First-principles data

crystal; space group; case; functional; calculated band gap [eV]; experimental value
Mg3RhAl3Si2; #189; -; HSE; 0.00; -
monoclinic GaTe; C2/m; sheet, 2 layers; rev-vdW-DF2; 1.17; GaTe (C2/m): band gap 1.67 eV (nanostructure, 4 layers, room-temperature photoluminescence peak)